Simulation summary

Formula  Space group  Case  Theory  Remark  Result  expt.
Mn₂Pt₃Zn  P3̄m1, no. 164  -  BEEF-vdW  not the ground state  volume 15.3 A^3/atom  -
GaAl₂As₃  P3m1, no. 156  -  DFT-LDA  -  calculated minimum direct band gap 1.151 eV  -
Sr₂LaNbO₆  C2/m, no. 12  -  DFT (PBEsol)  -  volume 14.9 A^3/atom  -
C₆H₉N₃Se₂  P2₁, no. 4  -  rVV10  -  formation enthalpy -0.03 eV/atom  -
TiCo2Sn  P4/mmm  +0.5% biaxial strain in the (001) plane  MACE-MPA-0 (machine-learned potential)  -  volume 14.2 A^3/atom  unstrained TiCo2Sn (Fm-3m): volume 13.96 Å³/atom (diffraction)
Zr₂Pt₂GaBi  I4̄2d, no. 122  -  DFT (PBEsol)  -  bulk modulus B0 138 GPa  -
MoSnS2Se2  R3m  at 3 GPa  PBEsol+DMFT  -  maximum PM-phase persistent d-shell moment 0.000 μB; largest instantaneous d-shell magnetic moment 1.772 μB; quasiparticle mass renormalization 1.019  -
CTe₂  Pnma, no. 62  -  HSE06+D3  -  calculated bandgap energy 1.60 eV  -
Heusler MnCo₂Si  Fm3̄m, no. 225  biaxial ε∥ = +1%, (111) plane  MS-PBEl  -  net magnetization 1.25 μ_B/atom  unstrained MnCo2Si (L2_1 full Heusler, Fm-3m): saturation moment per atom 1.268 μB (4 K, neutron diffraction)
LuPdAl  Pnma  -1.5% uniaxial strain along [001]  HISS  -  calculated bandgap energy 0.00 eV  -
Ba2Hf13O22  Cmce  on the lattice of Ba2Ti13O22  AM05  -  electronic density of states near the Fermi level (within about 0.4 eV) 0.225 states/eV per atom  -
NaAs4N3O6  P6/mmm  -  vdW-DF-C09  doubtful: it includes the strain energy of another functional's geometry  formation enthalpy -0.88 eV/atom  -